DFT results

Task: estimate the PET-OMat-S (machine-learned potential) result for Ti<sub>2</sub>TaWN<sub>2</sub> [P4mm, tetragonal].
Answer: formation energy from the elements -0.56 eV per atom

Q: What does LDA give for lithium fluoride [Fm-3m, cubic] (12 GPa)?
A: The calculated energy gap is 10.27 eV.
Measurements on LiF (Fm-3m) at ambient pressure find a band gap of 13.6 eV (direct, at zone centre).

Task: estimate the GGA-PBEsol result for delta-Pd<sub>2</sub>Al<sub>3</sub>.
Answer: c-axis resistivity–mean free path product 18.64 10⁻¹⁶ Ω m²

Q: What does GFN1-xTB (tight binding) give for zinc blende gallium monophosphide (-2.25% (001) biaxial strain, out-of-plane dimension fixed)?
A: The total energy per atom referenced to zero strain is 11.67 meV/atom and the mean in-plane normal stress in the tension-positive convention is -3.848 GPa.

Q: What does GGA-PBEsol give for LiBGeS4 [I-4]?
A: The single-crystal elastic constant C13 is 38.66 GPa, the single-crystal elastic constant C33 is 62.08 GPa, the single-crystal elastic constant C44 is 33.60 GPa, the polycrystalline Poisson's ratio ν (Hill average) is 0.281, the longitudinal sound speed in the polycrystalline material is 5.171 km s⁻¹ and the speed of sound (shear waves, polycrystal) is 2.854 km s⁻¹.

Q: What does GGA-PBEsol give for ZrRuNiSi<sub>2</sub> [I-4m2, tetragonal]?
A: The lattice parameter along the a axis is 3.798 Å, the unit-cell parameter c is 9.910 Å, the ρ is 7.138 g cm⁻³ and the mean nearest-neighbor separation is 2.433 Å.

Q: What does GGA-PBEsol give for SrCaPd<sub>4</sub>P<sub>4</sub> [Cmmm, orthorhombic]?
A: The ρ is 6.716 g cm⁻³, the mean nearest-neighbor separation is 2.492 Å, the lattice parameter along the a axis is 5.892 Å, the lattice parameter b is 9.641 Å, the unit-cell parameter c is 5.896 Å and the average bond length from Sr to its 16 closest atoms is 3.171 Å.

Task: estimate the HSE result for rock salt calcium monosulfide (ε<sub>biax</sub> = +1.6% in the (111) plane).
Answer: calculated lowest direct bandgap 4.251 eV
When unstrained CaS (NaCl type, Fm-3m) is measured, the smallest direct gap is 5.34 eV (single crystal, 2 K, direct gap at X point).

Q: What does r²SCAN give for γ-copper monoiodide?
A: The lattice parameter along the a axis is 6.019 Å, the ρ is 5.800 g cm⁻³ and the mean nearest-neighbor separation is 2.606 Å.
In experiments on it, a = 6.05 Å and the density is 5.63 g/cm³ (298 K).

Task: estimate the r²SCAN result for B1 lutetium monosulfide (ε<sub>biax</sub> = +0.75% in the (001) plane).
Answer: ρλ figure of merit for basal-plane transport 9.652 10⁻¹⁶ Ω m², c-axis resistivity–mean free path product 9.188 10⁻¹⁶ Ω m², total energy per atom referenced to zero strain 2.003 meV/atom and mean in-plane normal stress in the tension-positive convention 2.107 GPa

Task: estimate the GGA-PBEsol result for TiMo3 [P4/mmm] (remark: without LO-TO splitting).
Answer: highest phonon wavenumber at q = 0 (without LO–TO splitting) 309 cm⁻¹

Q: What does GGA-PBEsol give for Ba4SeO3 [Pm-3m]?
A: The K<sub>0</sub> is 58 GPa.

Q: What does GGA-PBE give for KBiS2 [R-3m]?
A: The formation energy from the elements is -0.83 eV per atom.

Task: estimate the PBE0@PBE result for rutile-type silicon(IV) oxide.
Answer: calculated energy gap 8.26 eV
Measurements on it find an optical gap of 8.75 eV (single crystal, 290 K, optical absorption threshold).

Task: estimate the GGA-PBEsol result for lithium iodide [Fm-3m, cubic].
Answer: V/N 25.7 Å^3/atom
When it is measured, the volume is 27.00 Å³/atom (diffraction).

Task: estimate the PET-OMAD-S (machine-learned potential) result for TaTi2B6 [R-3m].
Answer: speed of sound (shear waves, polycrystal) 5.673 km s⁻¹ and elastic Debye temperature θ<sub>D</sub> 904.7 K